crystal, space group, case, method, remark, result, measured
ilmenite TiFeO3, -, "under uniaxial strain of +2% in the [0001] direction, other dimensions fixed", PBE+U, -, largest spin moment on one atom 3.591 μB, "unstrained TiFeO3 (ilmenite, R-3): ordered moment = 4 μB (for Fe)"
beta-germanium nitride, P63/m, -, PBEsol, -, volume 12 Å³ per atom, -
baddeleyite titanium dioxide, -, -, SevenNet-0 (machine-learned potential), -, volume 10 Å³ per atom, volume = 8.68 Å³/atom (diffraction)
TlBr, -, "sheet, +3.2% biaxial strain in its plane", PW91, -, ionization potential 5.7 eV, -
NbP, I41md, -, PET-OMat-S (machine-learned potential), -, elastic constant C44 110.2 GPa; Poisson's ratio (Hill average) 0.252; longitudinal speed of sound in a polycrystal 7.123 km/s; transverse speed of sound in a polycrystal 4.101 km/s; elastic Debye temperature 536.3 K, "C44 = 109 GPa (tetragonal non-centrosymmetric, single crystal, 77 K, ultrasound pulse-echo)"
BiSbS3, -, sheet, HSE06@PBE, -, theoretical band gap 1.4 eV, -
Mn4S2TeSe, P-6m2, -, PBEsol, not the ground state; doubtful, energy of formation -0.3 eV per atom, -
B2 cobalt aluminide, Pm-3m, +2% [111] uniaxial strain, MACE-MPA-0 (machine-learned potential), -, lowest optical phonon at the zone centre (negative if imaginary) 260.7 cm⁻¹, -